Computed values

We ran PBE on a (110) surface slab of HfCo (approximately 9 Å thick, with Fe on the outermost Hf sites) and found that its density of states within about 0.2 eV of the Fermi level is 0.846 states/eV per atom, its spin polarisation near the Fermi level is -33.57 % and its largest spin moment on one atom is 2.939 μB.

We ran PBE on the (100) surface of monoclinic AlNbO4 (space group C2/m) (17.4 Å film) and found that its calculated smallest direct gap is 3.278 eV.

We ran PBEsol on MgCd₂ZnO₄ (space group Amm2) and found that its calculated band gap is 0.51 eV.

We ran r2SCAN on Sn at the Ge position in GeSb₂Te₄ (space group R-3m) (1 out of 4) and found that its density of states within about 0.4 eV of the Fermi level is 0.452 states/eV per atom.

When GeSn2N4 (space group I-42d) is calculated with PBE (remark: doubtful: it includes the strain energy of another functional's geometry), the energy of formation is 0.28 eV per atom.

We ran HSE06@PBE on Li₂GaAlO₄(010) surface (space group C2/m) (7.1 Å thin film) and found that its calculated band gap is 4.36 eV.

When W2HfTiO8 (space group Pmmm) is calculated with PET-MAD-S 1.6 (machine-learned potential) (remark: doubtful: the cell and its end members may not have kept one structure), the energy of mixing from WTiO4 and WHfO4 in the Pmmm structure is 5.662 meV/atom.

We ran r2SCAN on a neutral B vacancy in LaRu2Al2B (space group P4/mmm) (24-atom cell) and found that its mean outward shift of the defect site's first shell of neighbours is 0.087 Å and its largest shift of a host atom is 0.128 Å.

We ran HSE06@PBE on the (10-10) surface of MgZnSe2 (space group P63mc) (10.8 Å film) and found that its calculated band gap is 2.66 eV.

We ran MACE-MPA-0+D3(BJ) (machine-learned potential) on a nanosheet of HfSSe (space group P3m1) (1 ML) and found that its energy of formation is -1.44 eV per atom.

We ran PET-OMat-S (machine-learned potential) on a neutral Ga-on-Te antisite in Ga2TeSe (space group P-6m2) (32-atom cell, from the pure elements) (remark: doubtful: it includes the strain energy of another functional's geometry) and found that its defect formation energy is 1.93 eV.

When Y2NiPtSb2 (space group P-4m2) is calculated with PBE, the volume is 22.9 Å³ per atom.

When a substitutional P dopant in alpha-Ge (1 out of 54) is calculated with PBE, the calculated gap between filled and empty levels is 0.000 eV.

We ran PBE on Si₆ON₇ (space group Pm) (middle dopant pair) (remark: doubtful: it includes the strain energy of another functional's geometry) and found that its interaction energy of the pair (negative for attraction) is -1.562 eV.

We ran LDA on a nanosheet of Ge₅SiP₆ (space group Cm) (1 ML) and found that its ionization potential is 5.80 eV.

We ran PBE on HfTiN₂(110) surface (space group P4/mmm) (8.7 Å thin film) and found that its surface energy is 1.41 J/m².

When Mn3GaC (Pm-3m) is measured, a = 3.896 Å (cubic antiperovskite, powder, 291 K, crystallographic study). When antiperovskite Mn₃GaC (space group Pm-3m) is calculated with PBE, the lattice constant a is 3.816 Å, the density is 7.369 g/cm³, the mean distance to the nearest neighbour is 2.066 Å and the mean distance from Ga to its 12 nearest neighbours is 2.698 Å.

We ran PET-OMat-S (machine-learned potential) on a neutral Ge vacancy (next to 4 Ge) in Ge₃Si (space group P-4m2) (Ge-rich case, periodic cell with 32 atoms) and found that its defect formation energy is 2.52 eV.

We ran PBEsol on LuSc₂TaO₇ (space group C222₁) and found that its volume is 11.7 Å³ per atom.

In experiments on GeS (orthorhombic (GeS-type, Pnma)), the ionisation energy is 5.7 eV (photoemission). We ran HSE06 on a nanosheet of orthorhombic GeS (space group Pnma) (1 ML) and found that its ionization potential is 5.46 eV.

When Cd₂Hg₂ZnS₅(100) surface (space group Imm2) (8.1 Å thin film) is calculated with revPBE+D3, the ionization potential is 5.75 eV.

When a sheet of Janus SnSSe (space group P3m1) (4 layers) is calculated with optB88-vdW (remark: doubtful), the electron affinity is 6.17 eV.

When RuRhGa₂(110) surface (space group Fm-3m) (6.3 Å thin film) is calculated with PBEsol, the surface energy is 1.92 J/m².

When TaNbSi (space group P3m1) is calculated with PBE, the energy of formation is -0.04 eV per atom.